DFT results

compound & space group & case & lab value & method & remark & result \\
\hline
Cs2Hg2S3 (cesium mercury sulfide) & C2/m, no. 12 & - & - & GW (G0W0@r2SCAN) & - & calculated electronic band gap 1.70 eV \\
V4Co5Sb5 & I-4 & - & - & GGA-PBEsol & - & average volume per atom 16.5 Å³ per atom \\
Ba2Pd4AuP3 (barium palladium gold phosphide) & P-4m2, no. 115 & - & - & AM05 & - & enthalpy of formation -0.68 eV/atom \\
C13H11Br2N2Sb & Cm, no. 8 & (001) plane strained biaxially by +1.6% & - & HSE & doubtful: this method may have relaxed the cell to another structure than the given one & direction-averaged hole mass mh (harmonic mean) 8.975 m0 \\
fcc iridium & - & (110) plane strained biaxially by -1.5% & unstrained Ir (Fm-3m): volume = 14.15 Å³/atom (diffraction) & PET-OMAD-S (machine-learned potential) & - & average volume per atom 13.7 Å³ per atom \\
Kr & Fm-3m & at 2 GPa & Kr (solid, Fm-3m) at ambient pressure: electron mass = 0.5 m_e (from Wannier series of methyl iodide impurity, impurity absorption spectra) & r2SCAN+D3(BJ) & - & CBM effective mass 0.40 m0 \\
SrMnWO6 & P312 & - & - & GGA-PBEsol & without LO-TO splitting & highest phonon wavenumber at q = 0 (without LO–TO splitting) 785 1/cm \\
La2MnRu3As4 & P-4m2 & - & - & GGA-PBEsol & - & net spin moment 0.26 μB per atom \\
intermetallic Ru9Pt & P-6m2, no. 187 & - & - & N12 & - & density of states within about 0.2 eV of the Fermi energy 0.897 states/eV per atom \\
MnS2Se2V2 & C2/m, no. 12 & ↑↑ spin arrangement & - & GGA-PBEsol & - & average volume per atom 15.1 Å³ per atom \\
AsS2 & Pa-3, no. 205 & - & - & rev-vdW-DF2 & - & compression modulus 73 GPa \\
MnRu2Li & Fm-3m & - & - & MACE-MPA-0 (machine-learned potential) & not the ground state & average volume per atom 12.4 Å³ per atom \\